Calculated properties

Sc<sub>3</sub>RuLiAg (#139) | optB88-vdW (remark: doubtful: it includes the strain energy of another functional's geometry) | E<sub>form</sub>: -0.34 eV atom⁻¹
LaTaSi (#129) | r2SCAN | E<sub>form</sub>: -0.56 eV atom⁻¹
Ni3In (Pm-3m) | RPA@PBEsol (remark: doubtful: it includes the strain energy of another functional's geometry) | E<sub>form</sub>: -0.07 eV atom⁻¹; vs lab value: Ni3In (P63/mmc): formation enthalpy = -47.1 kJ/mol (at 298 K)
SnS<sub>2</sub> (#60) | vdW-DF | E<sub>form</sub>: -0.33 eV atom⁻¹; vs lab value: SnS2 (P-3m1): formation enthalpy = -154 kJ/mol (298 K)